Task: estimate the r²SCAN+rVV10 result for the (110) surface of Sc2RhZn [Fm-3m] (11.5 Å film).
Answer: calculated VBM–CBM gap 0.0 eV

Q: What does HISS give for ordered HfPt6Al0.5Ga0.5 [I4/mmm, no. 139]?
A: The calculated VBM–CBM gap is 0.0 eV.

Q: What does HSE12s give for the (001) surface of Pt2Pd5 [C2/m] (12.2 Å film)?
A: The calculated VBM–CBM gap is 0.0 eV.

Task: estimate the r²SCAN+D3(BJ) result for the (11-20) surface of In2Ga3AsSb4 [R3m] (6.6 Å film).
Answer: calculated VBM–CBM gap 0.4 eV

Measurements on bulk MgMoO4 (C2/m) find a band gap of 4.97 eV (single crystal, optical absorption edge).
Task: estimate the HSE06 result for the (001) surface of wolframite-type MgMoO4 [P2/c] (4.9 Å film).
Answer: calculated VBM–CBM gap 5.4 eV

Task: estimate the r2SCAN result for MnPtGe(11-20) surface [P-6m2, no. 187] (6.4 Å film).
Answer: calculated VBM–CBM gap 0.0 eV

Q: What does HSE06 give for the (010) surface of WCrO4 [Cmmm] (10.0 Å film) (remark: not the ground state)?
A: The calculated VBM–CBM gap is 0.0 eV.

Q: What does r2SCAN give for La2PdNiCu(010) surface [P2_1/m, no. 11] (4.1 Å film)?
A: The calculated VBM–CBM gap is 0.0 eV.

Task: estimate the PBEsol result for CoCu4NiAl6 [P2/m].
Answer: calculated VBM–CBM gap 0.0 eV

Q: What does PBEsol give for ZrMnP [Pnma, no. 62]?
A: The calculated VBM–CBM gap is 0.0 eV.

Task: estimate the rVV10 result for a sheet of SnSbTe3 [P21/m] (2 layers).
Answer: calculated VBM–CBM gap 0.0 eV

Q: What does r2SCAN give for NbCoAs(010) surface [Pnma, no. 62] (5.6 Å film)?
A: The calculated VBM–CBM gap is 0.0 eV.

Task: estimate the PBEsol result for Ni5Si [Pmmn, no. 59].
Answer: calculated VBM–CBM gap 0.0 eV

Q: What does LDA give for the (110) surface of CaMgGa2 [Fm-3m] (12.2 Å film)?
A: The calculated VBM–CBM gap is 0.0 eV.

Q: What does HSE12 give for ordered SnS0.2Se0.8(100) surface [C2/m, no. 12] (6.0 Å film)?
A: The calculated VBM–CBM gap is 1.3 eV.

Task: estimate the HSEsol result for Sr2Ni2As2N(010) surface [C2/m, no. 12] (5.9 Å film).
Answer: calculated VBM–CBM gap 0.0 eV

In experiments on bulk IrSb2 (P21/c), the band gap is 0.98 eV (polycrystal, from high-temperature transport measurements).
Task: estimate the HSE06 result for IrSb2(010) surface [P2_1/c, no. 14] (6.6 Å film).
Answer: calculated VBM–CBM gap 0.5 eV

Task: estimate the HSE06 result for a (100)-oriented film of CaNiCN (about 9 Å thick (on the ordered crystal's own axes)).
Answer: calculated VBM–CBM gap 0.0 eV

Task: estimate the r2SCAN result for the (110) surface of La3Ag4Sn2Ge2 [C2/m] (6.5 Å film).
Answer: calculated VBM–CBM gap 0.0 eV

Task: estimate the HSE06+D3(BJ) result for a freestanding sheet of HfTaSe2Te2 [Cm, no. 8] (1 layer).
Answer: calculated VBM–CBM gap 0.0 eV

Task: estimate the optPBE-vdW result for PtAg3Zn4 [P4/mmm, no. 123].
Answer: calculated VBM–CBM gap 0.0 eV

Q: What does HSE06 give for Ti5As2S [Pbam, no. 55]?
A: The calculated VBM–CBM gap is 0.0 eV.

Task: estimate the HSE06 result for SrFeRhAs2 [I-4m2, no. 119].
Answer: calculated VBM–CBM gap 0.0 eV

Measurements on GaP (P63mc) find a band gap of 2.19 eV (nanostructure, film, 10 K, photoluminescence excitation).
Q: What does HSE06 give for 2H-GaP?
A: The calculated VBM–CBM gap is 2.2 eV.